With r2SCAN, we obtain for tetragonal In4GaAs4Sb [I-4m2] (+1.5% biaxial strain in the (001) plane) (remark: without LO-TO splitting) a top zone-centre optical mode of 233 cm-1.

With HSE06, we obtain for trigonal InB5P4As2 [P3m1] (remark: without LO-TO splitting) a top zone-centre optical mode of 809 cm-1.

With SOGGA, we obtain for trigonal Ag-Au-Sn compound Ag2AuSn2 [P3m1] a ΔEf of -0.03 eV atom⁻¹.

With SG4, we obtain for rock-salt zirconium carbide [Fm-3m] (+1% uniaxial strain along [111]) (remark: without LO-TO splitting) a top zone-centre optical mode of 449 cm-1. As measured, unstrained ZrC (Fm-3m) has a zone-centre TO phonon of 13 THz, or 434 cm⁻¹ (zone-centre optical mode, TO and LO not distinguished).

Calculations on rhombohedral Sr-Ca-Pt-Zn compound SrCaPt3Zn [R3m] (-0.75% uniaxial strain along [1-100]) with MACE-MPA-0 (machine-learned potential) (remark: without LO-TO splitting) yield a top zone-centre optical mode of 202 cm-1.

With MACE-MPA-0 (machine-learned potential), we obtain for Ta2GaC [R3m] a lowest zone-center optical phonon frequency (negative if imaginary) of 87.33 cm-1.

Calculations on InGaZnO4 [R3m] with LDA yield a computed lowest direct bandgap of 1.358 eV. In the lab, InGaZnO4 (R-3m) shows a band gap of 3.27 eV (powder, optical gap).

Calculations on quaternary Heusler MnCoNiSn [F-43m] (+0.5% biaxial strain in the (001) plane) with HISS yield a volume of 14.2 Å³ per atom.

With SCAN+rVV10, we obtain for tetragonal Ag-Cu compound AgCu5 [P4/mmm] a volume of 12.2 Å³ per atom.

With PBEsol, we obtain for tetragonal sodium lithium magnesium selenide NaLiMgSe2 [I-4m2] a computed lowest direct bandgap of 2.023 eV.

Calculations on tetragonal AgMgZnGaS4 [I-4] with r2SCAN yield a density of 3.856 g/cc, a ⟨dNN⟩ of 2.344 Å, a lattice parameter along the a axis of 5.656 Å, a c of 10.65 Å, an average distance d_avg from Zn to the 4 nearest atoms of 2.343 Å and an average distance d_avg from Mg to the 4 nearest atoms of 2.452 Å.

With PBEsol+D3(BJ), we obtain for orthorhombic Hg4S3Te [Pmn21] a ΔEf of -0.22 eV atom⁻¹.

Calculations on rhombohedral indium gallium sulfide InGaS2 [R3m] with r2SCAN+D4 yield a ΔEf of -0.74 eV atom⁻¹.

Calculations on SrAgZnSi2 [I-4m2] with HSE06 (remark: without LO-TO splitting) yield a top zone-centre optical mode of 414 cm-1.

With PET-OMat-S+D3(BJ) (machine-learned potential), we obtain for tetragonal silver zinc gallium selenide AgZn2GaSe4 [I-42m] (+2.4% uniaxial strain along [110], other dimensions held) a lowest zone-center optical phonon frequency (negative if imaginary) of 40.97 cm-1.

With r2SCAN+rVV10, we obtain for orthorhombic yttrium ruthenium phosphide YRu2P2 [Fmmm] a volume of 15.4 Å³ per atom.